r²SCAN gives rock-salt GaN (space group Fm-3m) (-2% uniaxial strain along [001]) an energy relative to the unstrained cell of 3.312 meV/atom and a uniaxial stress, positive in tension of -5.625 GPa.

DFT-LDA predicts that Zn2Si (space group Fm-3m) (-1% biaxial strain in the (001) plane) has a volume of 15.7 Å³ per atom.

r²SCAN gives tetragonal Mg2 Se1 Te1 (space group I$\bar{4}$2d, No. 122) (biaxially strained by -1.5% in the (100) plane) a lattice constant c of 12.17 Å, a density of 3.604 g/cm³, a mean distance to the nearest neighbour of 2.627 Å, a shortest distance from Se to its first shell of neighbours of 2.577 Å, a longest distance from Se to its first shell of neighbours of 2.580 Å and a strain normal to the (100) plane of 1.966 %.

HSE gives trigonal Co1 Ni1 Sn2 (space group P$\bar{3}$m1, No. 164) a volume of 16.7 Å³ per atom.

HISS predicts that rhombohedral Bi1 I6 In2 Li1 (space group R3, No. 146) (remark: without LO-TO splitting) has a highest zone-center phonon of 170 cm⁻¹.

GGA-PBEsol gives trigonal C2 Ge1 Si2 Sn1 (space group P3m1, No. 156) (applied [1$\bar{1}$00]–[11$\bar{2}$0] shear of +3.6%) a calculated band gap of 0.00 eV.

optB86b-vdW predicts that ZrSi (space group P21/m) has a volume of 17.6 Å³ per atom. As measured, ZrSi (Cmcm) has a volume of 17.49 Å³/atom (diffraction).

GGA-PBEsol gives cubic Sb4 Sn3 Y1 (space group Pm$\bar{3}$m, No. 221) a formation energy of -0.23 eV per atom.